Computed values

Formula & Symmetry & Case & experimental value & Theory & Remark & Result \\
\hline
SnGeS₃Se & C2/m & - & - & DFT-LDA & - & average distance between Sn and its 6 nearest neighbours 2.568 Å; average distance between Ge and its 6 nearest neighbours 2.456 Å \\
In₂Sn & - & (001) thin film, about 7 Å thick ({110} on the underlying tetragonal axes), with Cd for the outermost In & - & PW91 & - & electronic density of states near the Fermi level (within about 0.2 eV) 0.536 states/eV per atom \\
InB2N3 & - & neutral N vacancy in a sheet, 24-atom cell & - & HSE06@PBE & doubtful & valence band maximum below the vacuum level 4.53 eV \\
SrHF & I-4m2 & O substituting for F, under +0.75% of biaxial strain in the (001) plane, 1 in 8 & - & GGA-PBEsol & - & cell spin magnetic moment 1 Bohr magnetons; highest spin moment of any atom 0.418 Bohr magnetons \\
LaB₅C(1 1 0) slab & P4mm & 11.8 Å film & - & GGA-PBE & - & avg. NN distance rNN 1.812 Å; separation of the film's two opposite outermost atomic planes 10.61 Å; smallest interatomic separation 1.560 Å \\
GaAlNAs(112̄0) slab & R3m & 5.4 Å film & - & GGA-PBEsol & - & valence band maximum below the vacuum level 5.07 eV \\
InTe & P63/mmc & sheet, 2 layers & InTe (P63/mmc): band gap 1.8 eV (film, 2 layers, scanning tunnelling spectroscopy) & HSE & - & calculated minimum direct band gap 1.748 eV \\
ordered CdSe₀.₅S₀.₅ & P4̄m2 & - & - & GGA-PBEsol & - & transverse sound velocity vt of the polycrystalline aggregate 1.760 km s⁻¹; Debye characteristic temperature from elastic data 198.1 K \\
B1 HfN(0 0 1) slab & - & 4.5 Å film & HfN (Fm-3m): work function 3.7 eV & GGA-PBE & - & electron work function 2.82 eV \\
Sc₂InN₃(101̄0) slab & P3̄m1 & 11.2 Å film & - & GGA-PBEsol & - & avg. NN distance rNN 2.118 Å; separation of the film's two opposite outermost atomic planes 10.06 Å; smallest interatomic separation 1.986 Å \\
zinc-blende ZnS & F4̄3m & - & volume 19.09 Å³/atom (diffraction) & Stillinger-Weber (force field) & - & V/N 19.7 A^3/atom \\
wurtzite GaP & P63mc & Ge substituting for P, 1 in 18 & - & GGA-PBE & - & a-axis length 3.891 Å; lattice constant c 6.412 Å; average of the 4 shortest interatomic distances from the doping site 2.424 Å; lattice volume change on a per-atom basis 0.773 % \\